Calculated properties

## orthorhombic O<sub>18</sub>Pb<sub>2</sub>Se<sub>5</sub>V<sub>3</sub> (#62), DFT+U geometry obtained with the r2SCAN functional
HSE06 results
calculated bandgap energy: 3.9 eV
observed: O18Pb2Se5V3 (orthorhombic): band gap = 3.14 eV

## matlockite-type SrClF (P4/nmm)
r²SCAN+rVV10 results
C33: 81.8 GPa
C44: 31.6 GPa
C66: 34.2 GPa
observed: C33 = 76.8 GPa (ultrasonic and Brillouin scattering), C44 = 28.7 GPa (ultrasonic and Brillouin scattering), C66 = 31.5 GPa (ultrasonic and Brillouin scattering)

## rhombohedral ClF<sub>6</sub>Na<sub>3</sub>Sn<sub>2</sub> (#167)
PBEsol results
ΔH<sub>f</sub>: -2.4 eV/atom

## monoclinic Eu<sub>2</sub>O<sub>2</sub>(SO<sub>4</sub>) (europium oxysulfate) (#15)
r2SCAN results
net spin moment: 1.3 μB/atom

## GaN (gallium mononitride), structure relaxed at the r²SCAN level
HSE06 results
calculated direct gap E<sub>g</sub>^dir: 3.20 eV
observed: band gap = 3.44 eV (2H, direct)

## cubic ZnCr<sub>2</sub>O<sub>4</sub> (zinc chromite) (#227)
PBEsol+U results
remark: on the crystal relaxed again in that
total (electronic + ionic) dielectric constant: 10

## brucite Mg(OH)2 (P-3m1)
optB86b-vdW results
isotropic shear modulus: 40.3 GPa
polycrystalline Young's modulus E: 96.2 GPa
Poisson's ratio (polycrystalline average): 0.193
C11: 161 GPa
C12: 45.3 GPa
C13: 12.6 GPa
observed: shear modulus = 33.4 GPa (Brillouin elastic constants), C11 = 156.7 GPa (brucite, trigonal, single crystal, 300 K, Brillouin scattering), C12 = 44.4 GPa (brucite (CdI2-type, trigonal), single crystal, 300 K, Brillouin spectroscopy), C13 = 12 GPa (brucite, trigonal, single crystal, 300 K, Brillouin scattering)

## C15 Al<sub>2</sub>Gd
LAK results
isotropic shear modulus: 69.0 GPa
polycrystalline Young's modulus E: 162 GPa
Poisson's ratio (polycrystalline average): 0.178
C11: 184 GPa
C12: 33.8 GPa
C13: 33.8 GPa
observed: C11 = 161 GPa, C12 = 34.92 GPa (4 K, measured elastic constants)